In₄MgS₃ (#13) was studied in DFT (PBEsol), where its mean atomic volume equals 23.3 Å³/atom.
HfVSn₂S₈ (#156) (spins ferromagnetic) was studied in HSE06+D3(BJ), where its mean atomic volume equals 20.5 Å³/atom.
ordered LaCuAl₀.₅In₀.₅Ga₂ (#25) (+0.75% biaxial strain in the (100) plane) was studied in DFT (r2SCAN), where its mean atomic volume equals 20.1 Å³/atom.
When unstrained MnO (Fm-3m) is measured, the volume is 10.99 Å³/atom (diffraction). Within rigid-ion Morse (force field), MnO (#166) (-1.2% biaxial strain in the (0001) plane) is found to have a mean atomic volume of 10.8 Å³/atom.
When In2O3 (R-3c) is measured, the volume is 12.61 Å³/atom (diffraction). In₂O₃ (#12) was studied in DFT (r2SCAN), where its mean atomic volume equals 12.3 Å³/atom.
BaGe₃Te₄ (#6) was studied in r2SCAN-L, where its mean atomic volume equals 32.6 Å³/atom.
Within DFT (r2SCAN), TiVFeCo (F-43m) (-1.6% biaxial strain in the (001) plane) is found to have a mean atomic volume of 12.4 Å³/atom.
Hf2STe3 (C2/m) (+1% biaxial strain in the (100) plane) was studied in rev-vdW-DF2, where its mean atomic volume equals 29.9 Å³/atom.
Within DFT (PBEsol), Pb2CdSnTe4 (R3m) is found to have a mean atomic volume of 31.2 Å³/atom.
GaB2As3 (P63mc) (+1% biaxial strain in the (0001) plane) was studied in DFT (r2SCAN), where its mean atomic volume equals 16.8 Å³/atom.
Li2SnI4 (P-1) (C2/m order) was studied in PET-OMAD-S+D3(BJ) (machine-learned potential), where its mean atomic volume equals 30.1 Å³/atom.
Within DFT (r2SCAN), MgY2Ni9 (R3m) (remark: doubtful) is found to have a mean atomic volume of 13.6 Å³/atom.